DFT results

According to DFT-LDA, tetragonal TiV2Cr (110) in P4/mmm, #123 (thickness t = 8.3 Å) has a WF of 4.69 eV.
According to r²SCAN+rVV10, the neutral H interstitial in hexagonal Mg3Pd2Ag3 in P-62m, #189 (24-atom cell, chemical potentials of the pure elements) has a defect formation enthalpy ΔH_f of 0.16 eV.
At the PET-MAD-S 1.6+D3(BJ) (machine-learned potential) level, monoclinic Fr4Na3AgS4 in C2/m, #12 shows a mean atomic volume of 34.7 A^3/atom.
According to r2SCAN meta-GGA, a (100) film of SrIn2Bi (about 10 Å thick (on the ordered crystal's own axes), with Tl for the outermost In) has a WF of 2.94 eV.
At the DFT (PBEsol) level, orthorhombic PbBrI (010) in Pnma, #62 (thickness t = 11.2 Å) shows a valence band maximum below the vacuum level of 6.56 eV.
According to HSE06 hybrid DFT, tetragonal Sn2Pb3SeTe4 in I4/mmm, #139 has a theoretical bandgap of 0.33 eV.
According to r²SCAN+D3(BJ), a freestanding sheet of orthorhombic AuInTe2 in Pccm, #49 (1L) has a valence band maximum below the vacuum level of 5.76 eV.
At the HSE06 hybrid DFT level, hexagonal MnSn (10-10) in P6/mmm, #191 (thickness t = 16.9 Å) shows a theoretical bandgap of 0.00 eV.
According to DFT (PBEsol), a substitutional I impurity at the Te site (site 2 of 2) in monoclinic La6GeTe3S2 in C2/m, #12 (1/9 substitution) has a density of states within about 0.4 eV of the Fermi energy of 0.479 states/eV per atom.
According to DFT (PBEsol), tetragonal VRuCoGa (110) in P4mm, #99 (thickness t = 6.3 Å) has a density of states within about 0.2 eV of the Fermi energy of 0.740 states/eV per atom and a largest local magnetic moment (spin contribution) of 0.000 μB.
Experimentally, ZnS (wurtzite, P63mc) has a density of 4.09 g/cm³ (natural mineral). According to HSE06 hybrid DFT, monoclinic zinc sulfide in Cm, #8 has an a of 6.640 angstrom, a b lattice parameter of 3.831 angstrom, a unit cell dimension c of 12.73 angstrom, a density ρ of 4.059 g/cc, a nearest-neighbor distance averaged over all atoms of 2.347 angstrom and an average distance between Zn and its 4 nearest neighbours of 2.348 angstrom.
At the optPBE-vdW level, W substituting for Ta in Ta2CrMn3 in R-3m (1 in 8) shows a density of states within about 0.4 eV of the Fermi energy of 1.241 states/eV per atom, a near-E_F spin polarization of 7.77 %, a total spin magnetic moment of the cell of 12.5 μB and a largest local magnetic moment (spin contribution) of 1.205 μB.
According to r2SCAN meta-GGA, tetragonal Sc3AuGa2 (110) in P4/mmm, #123 (thickness t = 7.2 Å) (remark: doubtful) has a density of states within about 0.2 eV of the Fermi energy of 0.811 states/eV per atom.
According to WC, a neutral C vacancy (site 2 of 2) in orthorhombic V4C3 in Cmmm, #65 (calculated in a cell of 28 atoms) has a density of states within about 0.4 eV of the Fermi energy of 0.641 states/eV per atom.
At the DFT (PBEsol) level, orthorhombic Be3HgTe2S2 in Cmm2, #35 (remark: doubtful) shows a total (electronic + ionic) dielectric constant of 11.8.
According to HSE06 hybrid DFT, monoclinic gadolinium niobate (110) in C2/c, #15 (thickness t = 4.8 Å) has a largest local magnetic moment (spin contribution) of 6.902 μB.
According to HSE06 hybrid DFT, hexagonal indium bismuthide (11-20) in P-6m2, #187 (thickness t = 8.6 Å) (remark: doubtful) has a density of states within about 0.2 eV of the Fermi energy of 0.433 states/eV per atom.
According to DFT-LDA, a neutral Ni vacancy (site 1 of 3) in tetragonal Ca2Ni4CuGe3 in P-4m2, #115 (calculated in a cell of 30 atoms) has a density of states within about 0.4 eV of the Fermi energy of 0.609 states/eV per atom.
According to r2SCAN meta-GGA, rhombohedral Na5H4F in R-3m, #166 has an a of 3.355 angstrom and a unit cell dimension c of 41.11 angstrom.
According to r2SCAN meta-GGA, monoclinic vanadyl molybdate (010) in Cm, #8 (thickness t = 7.4 Å) has a valence band maximum below the vacuum level of 5.32 eV.
According to HSE06 hybrid DFT, a neutral Zn vacancy (site 3 of 7) in Zn7S5Te2 in Cm (28-atom cell) (remark: doubtful: the moment doesn't fit the electron count, so bands are partly filled on this k-mesh) has a theoretical widest DOS gap near the Fermi level E_F of 2.021 eV, a theoretical HOMO-LUMO gap of 0.000 eV, a total spin magnetic moment of the cell of 1 μB and a largest local magnetic moment (spin contribution) of 0.433 μB.
According to CAM-B3LYP, a substitutional S impurity at the Cl site (site 2 of 2) in rhombohedral rubidium chloride in R3m, #160 (25% S doping) (remark: doubtful: differences from other cells or methods may come from unequal k-meshes, smearings or other settings) has a largest local magnetic moment (spin contribution) of 0.600 μB.
At the DFT-LDA level, cubic Sc2MgGa in Fm-3m, #225 shows a density of states within about 0.4 eV of the Fermi energy of 0.718 states/eV per atom.
At the PET-MAD-S 1.6+D3(BJ) (machine-learned potential) level, Cs3KNa2P3H3 in R3 shows an isotropic shear modulus μ (Hill approximation) of 10.55 GPa, a VRH-averaged elastic modulus E of 26.05 GPa, a maximum zone-centre phonon frequency ω_max of the modelled cell of 2197 cm⁻¹, a mixing enthalpy with respect to P3m1 CsNaPH and P3m1 CsKPH of -1.051 meV/atom, a ν_H of 0.234 and a polycrystalline longitudinal elastic wave velocity v_l of 3.221 km/s.
At the r²SCAN+SOC level, the (100) surface of ErMn2Si2 in I4/mmm (3.8 Å film) shows a theoretical bandgap of 0.00 eV.
At the r²SCAN+rVV10 level, Mn substituting for In (site 1 of 2) in InSb in Cmcm (8.33% Mn) shows a density of states within about 0.4 eV of the Fermi energy of 0.367 states/eV per atom, a near-E_F spin polarization of -0.67 %, a total spin magnetic moment of the cell of 4.658 μB and a largest local magnetic moment (spin contribution) of 4.635 μB.
At the rVV10 level, a neutral Al antisite on the Pt site (site 1 of 2) in monoclinic Pt3Cu2Al10 in C2/m, #12 (calculated in a cell of 45 atoms) shows a density of states within about 0.4 eV of the Fermi energy of 0.335 states/eV per atom.
According to HSE06 hybrid DFT, tetragonal SrRh2SiAs in I4mm, #107 has a density of states within about 0.2 eV of the Fermi energy of 0.382 states/eV per atom.
Measurements on PdGe (Pnma) find a volume of 15.75 Å³/atom (diffraction). At the r2SCAN meta-GGA level, MnP-type PdGe in Pnma shows a mean atomic volume of 16.1 A^3/atom.
At the HSE06 hybrid DFT level, orthorhombic Zr2AuB2 (110) in Cmmm, #65 (thickness t = 9.1 Å) shows a WF of 3.31 eV.
At the MS-PBEl level, monoclinic LiVTiSe4 (010) in Cm, #8 (thickness t = 8.7 Å) (remark: doubtful) shows a net magnetization of 0.17 μB/atom.
At the HSE06 hybrid DFT level, orthorhombic gallium monoxide (010) in Immm, #71 (thickness t = 9.9 Å) shows an electron affinity of 2.65 eV.